Calculated properties

HSE06 run on YBi3S6 [P21/m] finished: calculated min. direct gap = 2.00 eV, calculated SOC-corrected band gap = 1.21 eV
HSE06 run on K2Pd3Se4 [No. 70] finished: calculated min. direct gap = 1.67 eV, calculated SOC-corrected band gap = 1.51 eV
HSE06 run on zinc-blende AlP [F-43m] finished: calculated min. direct gap = 4.16 eV [experimental value: smallest direct gap 3.6 eV (298 K, at zone centre)]
HSE06 run on BiSbTe3 [No. 160] finished: calculated min. direct gap = 0.48 eV, calculated SOC-corrected band gap = 0.06 eV
HSE06 run on Ba2HgO3 [No. 166] finished: calculated min. direct gap = 3.52 eV, calculated SOC-corrected band gap = 3.44 eV
HSE06 run on In2ZrSe3 [No. 11] finished: calculated min. direct gap = 0.47 eV
HSE06 run on CuGaSeS [No. 9] finished: calculated min. direct gap = 1.74 eV, calculated SOC-corrected band gap = 1.72 eV [experimental value: CuGaSeS (I-42d): optical gap 1.92 eV (absorption), band gap 2.08 eV (experimental value quoted from Samanta)]
HSE06+D3 run on Bi3InS6 [No. 160] finished: calculated min. direct gap = 1.27 eV, calculated SOC-corrected band gap = 0.62 eV, theoretical density = 6.51 g cm⁻³, energy above the convex hull of competing phases = 52 meV/atom
HSE06 run on K2TeS3 [Pnma] finished: calculated min. direct gap = 3.25 eV, calculated SOC-corrected band gap = 3.03 eV
r²SCAN run on Ba4MnRe2O12 [No. 166] finished: calculated min. direct gap = 0.81 eV
r2SCAN+rVV10 run on In2GeSe2 [No. 164] finished: calculated min. direct gap = 0.54 eV
HSE06 run on tetragonal SrHfO3 [I4/mcm] finished: calculated min. direct gap = 5.78 eV [experimental value: SrHfO3 (Pnma): band gap 6.1 eV (film, spectroscopic ellipsometry)]
HSE06 run on Tl2Re3Se6 [C2/c] finished: calculated min. direct gap = 1.77 eV
HSE06 run on MgBe4Te5 [No. 119] finished: calculated min. direct gap = 2.75 eV, calculated SOC-corrected band gap = 2.38 eV
HSE06 run on MgHg3S4 [No. 215] finished: calculated min. direct gap = 1.33 eV, theoretical density = 6.24 g cm⁻³, energy above the convex hull of competing phases = 10 meV/atom
HSE06 run on CaMoO4 [I41/amd] finished: calculated min. direct gap = 5.27 eV, calculated SOC-corrected band gap = 5.27 eV [experimental value: CaMoO4 (I41/a): band gap 4.76 eV (single crystal, optical absorption edge); CaMoO4 (tetragonal scheelite, I41/a): band gap 3.79 eV (powder, UV-vis diffuse reflectance)]
HSE06 run on NaTmS2 [No. 166] (remark: 4f levels left out) finished: calculated min. direct gap = 4.23 eV, calculated SOC-corrected band gap = 3.17 eV
HSE06 run on AgZnInTe3 [No. 8] finished: calculated min. direct gap = 0.97 eV, calculated SOC-corrected band gap = 0.81 eV
HSE06 run on BeIn2SiN4 [I-42m] finished: calculated min. direct gap = 2.51 eV, calculated SOC-corrected band gap = 2.50 eV
HSE06 run on Mg8Mn3O11 [R-3m] finished: calculated min. direct gap = 4.13 eV
HSE06 run on γ-Y2Si2O7 finished: calculated min. direct gap = 6.80 eV
PBE0 run on KLiO [No. 64] finished: calculated min. direct gap = 4.74 eV, theoretical density = 2.33 g cm⁻³, energy above the convex hull of competing phases = 7 meV/atom
HSE06 run on Al2Te2Se [No. 44] finished: calculated min. direct gap = 2.70 eV
HSE06 run on NaIn(SeO4)2 [C2/m] finished: calculated min. direct gap = 4.66 eV